DFT results

ScPd2Si2 [I4/mmm] by DFT-r2SCAN -> bulk modulus 148 GPa
Zn2P2Se6 [No. 148] by r2SCAN+rVV10 -> bulk modulus 32 GPa
ScBO3 [No. 155] by DFT-r2SCAN -> bulk modulus 170 GPa; vs measured: ScBO3 (R-3c): bulk modulus 166 GPa (synchrotron powder XRD in a diamond anvil cell at room temperature)
NaSc(CO3)2 [No. 148] by DFT-r2SCAN -> bulk modulus 62 GPa
Cs2ThF6 [No. 225] by r2SCAN+rVV10 -> bulk modulus 14 GPa
SmRu3 [No. 221] by DFT-PBE -> bulk modulus 167 GPa
CsAlGeSi4 [I-4m2] by DFT-r2SCAN -> bulk modulus 60 GPa
YPd2 [No. 227] by DFT-r2SCAN -> bulk modulus 131 GPa
Sc2RuB6 [No. 65] by DFT-PBE -> bulk modulus 219 GPa
GdPt9 [No. 65] by DFT-PBE -> bulk modulus 206 GPa
Cr5ReB4 [No. 38] by DFT-r2SCAN -> bulk modulus 300 GPa
NaBaGa2Sn2 [P63/mmc], no spin by DFT-r2SCAN -> bulk modulus 32 GPa
BaPbTi2O6 [No. 99] by DFT-r2SCAN -> bulk modulus 89 GPa
LiSc2AuSn2 [No. 122] by DFT-r2SCAN -> bulk modulus 73 GPa
Li2PtIn [F-43m] by DFT-r2SCAN -> bulk modulus 81 GPa
Sc6FeTe2 [P-62m] by DFT-r2SCAN -> bulk modulus 71 GPa
GdNbVN4 [No. 38] by DFT-r2SCAN -> bulk modulus 205 GPa
CsPdAgAs2 [No. 11] by DFT-r2SCAN -> bulk modulus 22 GPa
Ti2VGeB4 [No. 156] by DFT-r2SCAN -> bulk modulus 217 GPa
NiZrCl6 [R-3] by r2SCAN+U -> bulk modulus 30 GPa
CaIr4Zn2Ge2 [No. 107] by DFT-r2SCAN -> bulk modulus 164 GPa
TiNbRu2 [No. 225] by DFT-PBE -> bulk modulus 225 GPa
KBaCd2Tl2 [No. 194] by DFT-r2SCAN -> bulk modulus 15 GPa
NiSiO3 [No. 148] by DFT-r2SCAN -> bulk modulus 243 GPa